First-principles data

At the rSCAN level, barium iron tantalate [No. 123] (remark: not the ground state) shows a DOS within ~0.2 eV of EF of 0.140 states/eV per atom, a spin polarization near the Fermi level of -67.36 % and a max. atomic spin moment ms of 4.008 μB.
At the r2SCAN meta-GGA level, LaTaP2Cl2 [No. 166] (remark: doubtful: the gap is so narrow that the bands may be crossed or inverted) shows a calculated Eg of 0.12 eV.
At the PET-OMat-S (machine-learned potential) level, Fe2CoNi [No. 99] (ε_[110] = +1.5%, uniaxial) shows a V/N of 11.5 A^3/atom.
At the DFT (PBE) level, Be2RuPt [No. 123] (under +2.4% shear between [100] and [001]) shows a DOS within ~0.2 eV of EF of 0.622 states/eV per atom, a Fermi-surface average of vF of 4.763 10⁵ m/s, an energy difference ΔE with respect to the unstrained lattice of 1.989 meV atom⁻¹ and a shear stress component of 2.407 GPa.
According to MACE-MPA-0 (machine-learned potential), In2GaSb3 [P3m1] has a lowest zone-centre optic mode frequency (negative when imaginary) of 33.88 cm^-1.
According to DFT (PBEsol), SrBiO2Cl [No. 63] has a B0 of 45 GPa.
According to DFT (PBEsol), HgCd2ZnO4 [No. 156] has a ΔHf of -0.88 eV atom⁻¹.
According to r2SCAN meta-GGA, Ni2Ge2O7 [No. 12] has a magnetic moment per atom of 0.18 Bohr magnetons per atom.
According to DFT (PBE), Ca2ZrTiO6 [No. 25] has a static dielectric constant ε0 of 24.6.
According to LAK, Sc2InAlN4 [C2/m] has a calculated Eg of 2.23 eV.
According to MACE-MPA-0+D3(BJ) (machine-learned potential), In2Ga2Se3Te [No. 156] has a ΔHf of -0.46 eV atom⁻¹.
At the PET-MAD-S 1.6 (machine-learned potential) level, Mg2Cd3STe4 [No. 8] shows a lowest zone-centre optic mode frequency (negative when imaginary) of 32.32 cm^-1.
At the DFT (PBE) level, K2MgSnF6 [No. 12] (remark: doubtful) shows a mh* (harmonic average over directions) of 3.287 m0.
According to PBE+U, AgFeNbO4 [P4122] has a V/N of 13.2 A^3/atom.
According to PET-OMAD-S (machine-learned potential), chalcopyrite copper indium selenide (ε_[001] = +2%, uniaxial) has a V/N of 24.2 A^3/atom. In experiments on unstrained CuInSe2 (I-42d), the volume is 24.30 Å³/atom (293 K, diffraction).
According to TPSS, PtAuSnGe7 [No. 1] (remark: doubtful) has a DOS within ~0.2 eV of EF of 0.332 states/eV per atom.
At the r2SCAN meta-GGA level, YGaO3 [No. 155] (cell parameters taken from YAlO3) shows a lowest zone-centre optic mode frequency (negative when imaginary) of 134.2 cm^-1.
According to DFT (PBE), NiWS3Se [No. 156] (under 3 GPa) has a calculated Eg of 0.00 eV.
According to MACE-MPA-0+D3(BJ) (machine-learned potential), K2NaNb3S9 [No. 156] has a ΔHf of -1.00 eV atom⁻¹.
According to PET-OMat-S (machine-learned potential), PbHgSeTe [No. 156] (remark: without LO-TO splitting) has a maximum zone-center phonon frequency (no LO-TO splitting) of 135 cm^-1.
At the DFT-LDA level, Ti2CS2 [I4/mmm] (-0.5% biaxial strain in the (001) plane) shows a calculated Eg of 0.00 eV.
At the MACE-MPA-0 (machine-learned potential) level, ordered Zr0.5Hf0.5N [No. 187] shows a B0 of 249 GPa.
At the SCAN level, CuAl3 [No. 221] shows a V/N of 14.7 A^3/atom.
According to r2SCAN meta-GGA, Li3RuC4 [Immm] has a V/N of 10.5 A^3/atom.